2H-tungsten ditelluride [P6_3/mmc, No. 194], 2D sheet, layer count 3
functional: r²SCAN+rVV10
valence band maximum below the vacuum level: 4.84 eV

F2HNa3 (001) [C2/m, No. 12], 6.3 Å thick film
functional: LDA
valence band maximum below the vacuum level: 5.11 eV

zinc-blende SiGe [F-43m], (110) surface, 9.8 Å film, hydrogen-capped
functional: LDA
calculated direct gap Eg,dir: 0.978 eV

Al2B2BaO7 [R32, No. 155], neutral Ba vacancy (VBa), 48-atom host supercell
functional: PBE
calculated largest eigenvalue gap in the neighborhood of the Fermi level: 4.864 eV
calculated highest occupied to lowest unoccupied eigenvalue gap: 0.000 eV
lab value: undoped Al2B2BaO7 (R32): optical gap = 6.19 eV

delta-molybdenum mononitride [P6_3mc, No. 186], neutral Mo vacancy (VMo) (site 2 of 2), 32-atom host supercell
functional: r²SCAN
average DOS within approximately ±0.4 eV of the Fermi level: 0.401 states/eV per atom

Ge4Pd3Pt5Si4 [Cm, No. 8]
functional: PET-OMAD-S (machine-learned potential)
formation enthalpy: -0.62 eV per atom

diamond cubic Si [Fd-3m]
functional: PBE
volume: 20.5 Å3/atom
lab value: volume = 20.02 Å³/atom (298 K, diffraction)

Janus SSeSn [P3m1, No. 156]
functional: PET-OMat-S (machine-learned potential)
remark: doubtful: it includes the strain energy of another functional's geometry
formation enthalpy: -0.33 eV per atom

SSeW [P3m1, No. 156], substitutional As on the Se site (AsSe) (site 2 of 4), 1 out of 12
functional: r²SCAN+D3(BJ)
remark: doubtful
total magnetic moment per cell: 0.250 μB
maximum local spin moment: 0.037 μB

Cr2BrCl5, sheet
functional: SCAN
net spin moment: 0.75 μ_B/atom

AlCSiTa [R3m, No. 160], substitutional Ga on the Si site (GaSi), 1 out of 7
functional: SevenNet-l3i5 (machine-learned potential)
remark: doubtful: it relaxed to a cell whose proportions differ from the given one's by over 8%
energy of substitution: 0.04 eV

As2In6PSb3 [Cm, No. 8]
functional: PET-OMat-S (machine-learned potential)
volume: 26.9 Å3/atom

B4Fe2Mo (001) [Immm, No. 71], 18.8 Å thick film
functional: r²SCAN
net spin moment: 0.37 μ_B/atom

TaMoN2 [P-3m1]
functional: PBE
average DOS within approximately ±0.4 eV of the Fermi level: 0.378 states/eV per atom

CsI6RbSn [F-43m, No. 216], substitutional Hf on the Sn site (HfSn), 1 out of 4
functional: PBEsol
energy of substitution: -3.01 eV

fluorite-type lanthanum dihydride (110) [Fm-3m, No. 225], 9.9 Å thick film
functional: r²SCAN+D4
work function φ: 1.64 eV

Br3Cl3CrV, 2D sheet
functional: PBE
maximum local spin moment: 2.735 μB

ordered Ta0.5Nb0.5, slab model of the (010) surface, roughly 14 Å in thickness, a {110} face of the cubic parent, outermost niobium substituted with vanadium
functional: PBEsol
work function φ: 4.55 eV

boron nitride (110) [F-43m, No. 216], 7.7 Å thick film
functional: LDA
calculated direct gap Eg,dir: 2.910 eV
lab value: BN (hexagonal (h-BN), P63/mmc): smallest direct gap = 6.4 eV (film, 300 K, photocurrent spectroscopy)

ordered Al0.5In0.5GaNAs [Pmm2, No. 25], substitutional Hg on the Ga site (HgGa) (site 1 of 4), Hg doping level: 12.5%
functional: PBEsol
average DOS within approximately ±0.4 eV of the Fermi level: 0.178 states/eV per atom

LuBiAl2O6 [R3]
functional: LDA
remark: doubtful: it includes the strain energy of another functional's geometry
formation enthalpy: -2.99 eV per atom

Ga2InO6Sc [P-3m1, No. 164], neutral Sc-on-Ga antisite (ScGa), relative to the pure elements, supercell of 30 atoms
functional: MACE-MPA-0 (machine-learned potential)
energy of formation: -3.77 eV

WMo3S5Se3 [Cm]
functional: GFN1-xTB (tight binding)
remark: doubtful: it relaxed to a cell whose proportions differ from the given one's by over 8%
calculated largest eigenvalue gap in the neighborhood of the Fermi level: 1.208 eV
calculated highest occupied to lowest unoccupied eigenvalue gap: 1.208 eV

nickel
functional: PBEsol
cell length a: 3.467 Å
crystal density: 9.351 g/cm^3
mean distance to the closest neighbouring atom: 2.452 Å
min. internuclear distance: 2.452 Å
lab value: a = 3.54 Å (fcc, X-ray diffraction), density = 8.9 g/cm³ (fcc, 298 K)

TiVCo6N2 [Fm-3m]
functional: WC
net spin moment: 0.72 μ_B/atom

CoNiSi8Ti2 [Cmmm, No. 65], substitutional Sc on the Ti site (ScTi), 1 out of 4
functional: r²SCAN
remark: doubtful: it includes the strain energy of another functional's geometry
energy of substitution: 0.20 eV

CGe3 [Cm, No. 8], substitutional In on the Ge site (InGe) (site 1 of 12), 1 out of 36
functional: MACE-MPA-0 (machine-learned potential)
energy of substitution: 0.01 eV

SSb6Se4Te4, 2D sheet
functional: PBEsol+D3(BJ)
remark: doubtful
CBM depth below vacuum: 4.42 eV

InSSe3Zn3 [P4/mmm, No. 123]
functional: r²SCAN
formation enthalpy: -0.56 eV per atom

Na2SeO4 [Fddd], neutral Se vacancy, 28-atom cell
functional: r²SCAN+rVV10
total magnetic moment per cell: 6 μB
maximum local spin moment: 1.280 μB

beta-germanium nitride, substitutional C on the N site (CN) (site 1 of 2), 1 out of 24
functional: PBEsol
cell length a: 8.097 Å
c-axis lattice parameter: 3.079 Å
mean distance between the dopant and its 3 nearest neighbours: 1.893 Å
lattice volume change on a per-atom basis: 0.804 %

ordered MoAs0.5P0.5 (010) [Pmc2_1, No. 26], 6.4 Å thick film
functional: PBE
average DOS within approximately ±0.2 eV of the Fermi level: 0.694 states/eV per atom